Simulation summary

HISS run on KCaYF6 (#174) finished: min. optical phonon freq. at Γ (imag. as negative) = 59.15 1/cm
DFT-r2SCAN run on SbO2 (#15), on the lattice of BiO2 finished: average nearest-neighbour interatomic distance = 2.019 angstrom, avg. 1NN shell distance (Sb site) = 2.086 angstrom
DFT-HSE06 run on Ba2Y2Li3Ag (I4mm) finished: density of states within about 0.4 eV of the Fermi energy = 0.862 states/eV per atom, G_VRH = 10.81 GPa, E_Hill = 27.52 GPa, maximum zone-centre vibrational frequency of the computational cell = 280.9 1/cm, ΔE_mix vs. P4/mmm BaYAg2 and P4/mmm BaYLi2 = -9.338 meV/atom, Hill-averaged Poisson ratio = 0.273
DFT-HSE06 run on CdZn3O4 (Amm2), on the lattice of MgZn3O4 finished: computed E_gap = 1.99 eV [experiment: CdZn3O4 (alloy, P63mc): band gap = 2.46 eV (film, near-band-edge luminescence)]
DFT (LDA) run on Ag2SiS2Te (Imm2) finished: hole effective mass (harmonic mean over directions) = 0.231 m₀
DFT-PBEsol run on Ba3As2Bi (P-62m) (remark: without LO-TO splitting) finished: maximum zone-center phonon frequency (no LO-TO splitting) = 185 1/cm
DFT-PBEsol run on moncheite (PtTe2) finished: elastic modulus C33 = 64.66 GPa, elastic modulus C44 = 39.43 GPa, maximum zone-centre vibrational frequency of the computational cell = 170.5 1/cm, Hill-averaged Poisson ratio = 0.251, speed of sound (longitudinal, polycrystalline) = 3.373 km s⁻¹, aggregate shear-wave velocity VS = 1.945 km s⁻¹
vdW-DF3-opt2 run on NiCu3Al2 (#65) finished: density of states within about 0.2 eV of the Fermi energy = 0.369 states/eV per atom